First-principles data

Task: estimate the DFT-PBEsol result for GaZnHf2 (space group P4/mmm, No. 123).
Answer: lowest optical phonon at the zone centre (negative if imaginary) 87.43 cm⁻¹

Q: What does DFT-r2SCAN give for NaScSSe (space group P3m1)?
A: The lowest optical phonon at the zone centre (negative if imaginary) is 109.8 cm⁻¹.

Q: What does PET-OMAD-S (machine-learned potential) give for InLuB2O6 (space group R-3, No. 148)?
A: The lowest optical phonon at the zone centre (negative if imaginary) is 109.1 cm⁻¹, the mean lattice thermal conductivity at 300 K is 6.034 W/(m K), the lattice thermal conductivity across the c axis at 300 K is 6.193 W/(m K), the lattice thermal conductivity along the c axis at 300 K is 5.717 W/(m K) and the mean lattice thermal conductivity at 300 K with a single isotope of each element is 6.062 W/(m K).

Task: estimate the DFT-r2SCAN result for MgIn2Te4 (space group P-42m).
Answer: lowest optical phonon at the zone centre (negative if imaginary) 43.99 cm⁻¹

Task: estimate the DFT-HSE06 result for strontium monotelluride (space group P6_3/mmc, No. 194).
Answer: lowest optical phonon at the zone centre (negative if imaginary) 78.49 cm⁻¹

Q: What does PET-OMat-S (machine-learned potential) give for Cd2Ge2AsP3 (space group C2, No. 5) (uniaxial [100] strain of +1%)?
A: The lowest optical phonon at the zone centre (negative if imaginary) is 55.58 cm⁻¹.

Q: What does DFT-PBEsol give for LaSn2 (space group I41/amd)?
A: The lowest optical phonon at the zone centre (negative if imaginary) is 15.85 cm⁻¹.

Task: estimate the DFT-HSE06 result for wolframite-type nickel(II) molybdate ((001)-plane biaxial strain: -2%) (remark: not the ground state).
Answer: lowest optical phonon at the zone centre (negative if imaginary) 102.0 cm⁻¹

Task: estimate the DFT-PBEsol result for CuNb5 (space group Cmmm, No. 65).
Answer: lowest optical phonon at the zone centre (negative if imaginary) 110.7 cm⁻¹

Task: estimate the PET-MAD-S 1.6 (machine-learned potential) result for BiNa2Cs (space group R-3m, No. 166).
Answer: lowest optical phonon at the zone centre (negative if imaginary) 38.92 cm⁻¹

Q: What does DFT-HSE06 give for Mo3Nb2 (space group R-3m, No. 166)?
A: The lowest optical phonon at the zone centre (negative if imaginary) is 205.6 cm⁻¹.

Task: estimate the DFT-r2SCAN result for γ-Ge3N4 (space group Fd-3m) (+3% uniaxial strain along [111]).
Answer: lowest optical phonon at the zone centre (negative if imaginary) 145.0 cm⁻¹, mean electronic relative permittivity 6.527, long-wavelength refractive index (mean over directions) 2.555 and birefringence (extraordinary less ordinary index) 0.064
Experiment gives unstrained Ge3N4 (Fd-3m) a refractive index of 2.4 (Brillouin scattering combined with laser ultrasonics).

Task: estimate the DFT-r2SCAN result for ZnAgKS2 (space group P2/c, No. 13).
Answer: lowest optical phonon at the zone centre (negative if imaginary) 33.33 cm⁻¹, mean electronic relative permittivity 4.530 and long-wavelength refractive index (mean over directions) 2.128

Task: estimate the MACE-MPA-0 (machine-learned potential) result for GaNiPt (space group P6_3/mmc, No. 194).
Answer: lowest optical phonon at the zone centre (negative if imaginary) 67.14 cm⁻¹

Q: What does DFT-r2SCAN give for MoNa2O2Te2 (space group C2/c, No. 15)?
A: The lowest optical phonon at the zone centre (negative if imaginary) is 31.09 cm⁻¹, the mean electronic relative permittivity is 4.512 and the long-wavelength refractive index (mean over directions) is 2.124.

Task: estimate the DFT-PBEsol result for monostrontium ruthenate (space group I4/mcm, No. 140) ((110)-plane biaxial strain: -1%).
Answer: lowest optical phonon at the zone centre (negative if imaginary) -74.07 cm⁻¹